Crystal; Symmetry; System; Theory; Remark; Result; experiment
1T-VS2; -; [11-20], [0001] shear strain component = +3.38%; HSE12; -; maximum atom-resolved spin moment 1.185 Bohr magnetons; -
VMoSe4; P-6m2; -; r2SCAN+rVV10; -; maximum atom-resolved spin moment 1.095 Bohr magnetons; -
CdMnSn; P4/nmm; -; HISS; not the ground state; maximum atom-resolved spin moment 4.462 Bohr magnetons; -
MnFeS2; P-4m2; -; N12-SX; doubtful; maximum atom-resolved spin moment 2.841 Bohr magnetons; -
Ba2LaRuO6; R-3; -1.5% biaxial strain in the (0001) plane; r2SCAN meta-GGA; not the ground state; "maximum atom-resolved spin moment 1.811 Bohr magnetons; strain energy 3.933 meV atom⁻¹; direction-averaged in-plane stress σip (positive for tension) -2.581 GPa"; unstrained Ba2LaRuO6 (P-1): ordered moment 1.96 μB (powder, for Ru, neutron diffraction)
Fe2BiSbO8; Immm; +2.4% uniaxial deformation along [100]; r2SCAN meta-GGA; -; "maximum atom-resolved spin moment 4.048 Bohr magnetons; strain energy 5.692 meV atom⁻¹; uniaxial stress (+ tensile, − compressive) 6.507 GPa"; -
Cu2CoGeSe4; I-42m; -; HSE06 hybrid DFT; -; maximum atom-resolved spin moment 2.508 Bohr magnetons; -
GdCuO2; P6_3/mmc; (0001)-plane biaxial strain: -3%, cell clamped out of plane; LDA+U; -; maximum atom-resolved spin moment 6.850 Bohr magnetons; -
Cd2MnS3; P6_3mc; (11-20) in-plane biaxial strain of +3%; r2SCAN meta-GGA; not the ground state; "maximum atom-resolved spin moment 4.468 Bohr magnetons; strain energy 11.41 meV atom⁻¹; direction-averaged in-plane stress σip (positive for tension) 2.573 GPa"; -
D03 Fe3Al; -; -; DFT-LDA; doubtful: the run may have ended in a false, metastable or unconverged electronic or spin state; maximum atom-resolved spin moment 2.072 Bohr magnetons; ordered moment 2.14 μB (for Fe, Fe I site)
PrSeF; P4/nmm; -; r2SCAN meta-GGA; -; maximum atom-resolved spin moment 1.880 Bohr magnetons; -
SrPbFeTaO6; F-43m; -; PBEsol+U; not the ground state; maximum atom-resolved spin moment 4.396 Bohr magnetons; -
Mn2OSe; I-42d; at the lattice parameters of Cd2OSe; r2SCAN meta-GGA; -; maximum atom-resolved spin moment 4.372 Bohr magnetons; -
BaMnSO; P21/m; -; AK13; -; maximum atom-resolved spin moment 4.329 Bohr magnetons; -
KCoO2; P4/nmm; -1% biaxial strain in the (001) plane; AK13; not the ground state; maximum atom-resolved spin moment 2.929 Bohr magnetons; -
CsRbNiO2; Cmcm; -; BEEF-vdW; -; "maximum atom-resolved spin moment 1.202 Bohr magnetons; energy of mixing ΔE_mix (reference states: Cs2NiO2 and Rb2NiO2, both in space group I4/mmm) 6.878 meV atom⁻¹"; -